Calculated properties

| crystal | space group | system | functional | remark | result | experimental value |
|---|---|---|---|---|---|---|
| Rb2ScInBr6 | R-3 | - | HSEsol+SOC | - | calculated electronic band gap 3.29 eV | - |
| HfTiNi6 | Cmmm | - | r2SCAN+rVV10 | - | N(E) within ~0.2 eV of E_F 0.696 states/eV per atom | - |
| TaNbCo2Si2 | P-4m2 | - | DFT (r2SCAN) | without LO-TO splitting | highest-frequency Γ mode without LO–TO splitting 382 cm-1 | - |
| CrPt2Ni | P4/mmm | - | DFT-PBEsol | - | average volume per atom 13.2 Å3/atom | - |
| powellite (MoCaO₄) | - | uniaxial strain ∥ [001]: +2% | DFT (r2SCAN) | - | cell length a 5.203 Å; length of lattice vector c 11.61 Å; calculated density 4.227 g/cm^3; ⟨d_NN⟩ 1.890 Å; distance from oxygen to the closest atom in its first coordination shell 1.776 Å; longest O bond length in the first coordination shell 1.776 Å | unstrained MoCaO4 (H0_4, I41/a): a = 5.24, c = 11.46 Å; unstrained MoCaO4 (tetragonal, I41/a): density = 4.255 g/cm³ (X-ray density) |
| CuRh₂W | I4/mmm | - | DFT (r2SCAN) | - | enthalpy of formation -0.16 eV/atom | - |
| CuNiLaCa | Amm2 | uniaxial strain ∥ [001]: -3% | HSEsol | - | N(E) within ~0.2 eV of E_F 0.567 states/eV per atom; mean carrier speed at the Fermi energy 4.200 10⁵ m/s; strain energy per atom 2.023 meV atom⁻¹; uniaxial stress (+ tensile, − compressive) -1.087 GPa | - |
| zinc-blende ZnTe | - | uniaxial strain ∥ [111]: +1.5% | PET-OMat-S (machine-learned potential) | - | average volume per atom 29.8 Å3/atom | unstrained ZnTe (F-43m): volume = 28.22 Å³/atom (diffraction) |
| GaSnNaF₆ | P3 | - | r2SCAN+rVV10 | doubtful | hole effective mass (harmonic mean over directions) 3.844 mₑ | - |
| Mo2ZnC | P-6m2 | - | mBEEF | - | enthalpy of formation 0.10 eV/atom | - |
| CuNiSr₂P₂ | P6̄m2 | - | DFT (LDA) | - | average volume per atom 19.1 Å3/atom | - |
| Si₃Se₄ | Pbam | - | DFT (r2SCAN) | - | longest Si bond length in the first coordination shell 3.185 Å | - |
| Ca₅SrP₃At₃ | Cm | at 6 GPa | DFT (r2SCAN) | without LO-TO splitting | highest-frequency Γ mode without LO–TO splitting 310 cm-1 | - |
| NbMoRh2Al4 | P-4m2 | - | PET-OMat-S (machine-learned potential) | - | elastic stiffness c44 49.99 GPa; ν (Hill average) 0.400 | - |
| Mg5CdPt4Au2 | I4/mmm | - | DFT (r2SCAN) | - | average volume per atom 16.4 Å3/atom | - |
| Bi₄SnSe₇ | P3̄m1 | - | rVV10 | - | lowest Γ-point phonon frequency excluding acoustic modes (imaginary reported as negative) 17.80 cm-1 | - |
| TaLaO₄ | I4₁/a | (001) in-plane biaxial strain of +2.4% | SCAN+rVV10 | - | average volume per atom 14.3 Å3/atom | unstrained TaLaO4 (Cmc21): volume = 13.61 Å³/atom (diffraction) |
| In₂Ag₃Cu | P2/m | - | DFT (r2SCAN) | - | ⟨d⟩ from the Cu site to its 12 NNs 2.896 Å | - |
| GeSi3O8 | C2/m | - | PET-OMAD-S (machine-learned potential) | - | K_0 269 GPa | - |
| InScS₃ | P2₁/m | using the ScInSe₃ cell parameters | DD-r2SCANH | - | calculated E_g^dir 3.409 eV | - |
| GaAgPtPd | I4/mmm | +2% equibiaxial strain in (001), other strain components zero | MACE-MPA-0 (machine-learned potential) | without LO-TO splitting | highest-frequency Γ mode without LO–TO splitting 177 cm-1 | - |
| SrTeF₆ | C2/m | - | DFT (r2SCAN) | - | enthalpy of formation -2.88 eV/atom | - |
| Pb₃GeS₃Se | Pmmm | - | HSEsol | - | average volume per atom 24.8 Å3/atom | - |
| CuKCs₄O₂S | P4/mmm | - | hybrid DFT (HSE06) | - | calculated electronic band gap 2.17 eV | - |